Within DFT-PBEsol, SrRuCoO6 (P-31m) is found to have a volume of 13 Å³/atom.

BiSrK (P4/nmm, tetragonal) was studied in PET-OMAD-S+D3(BJ) (machine-learned potential) (remark: without LO-TO splitting), where its top optical phonon equals 140 cm-1.

Within rVV10, C₂₆H₁₈Se₂ (P1̄, triclinic) (remark: doubtful: the cell isn't fully relaxed) is found to have a mean electron mass of 8.24 m_e.

Cd₂Ag₃CuGe₂S₄Se₄ (C2, monoclinic) was studied in DFT-r2SCAN, where its energy of formation equals -0.4 eV/atom.

Within SCAN, SrLi₂GeSe₄ (I4̄2m, tetragonal) (under 1 GPa pressure) is found to have a theoretical smallest direct gap of 1.606 eV.

Measurements on SnCu3 (Pmmn) find a = 4.32, b = 5.49, c = 4.74 Å (diffraction, on the paper's own axes). Measurements on unstrained SnCu3 (orthorhombic Cu3Ti type, Pmmn) find a density of 8.9 g/cm³. ε-SnCu₃ (Pmmn, orthorhombic) (-2.4% uniaxial deformation along [010]) was studied in DFT-r2SCAN, where its lattice constant a equals 4.313 Å, its lattice constant b equals 5.342 Å, its lattice constant c equals 4.853 Å, its density equals 9.188 g/cm³, its mean distance to the nearest neighbour equals 2.600 Å and its shortest distance from Cu to its first shell of neighbours equals 2.574 Å.

Within DFT-PBEsol, MgSnPb₃Te₅ (R3m, rhombohedral) is found to have a volume of 31 Å³/atom.

Within MS-PBEl, VTe₃ (P2₁/m, monoclinic) is found to have a net moment of 0.2 μB/atom.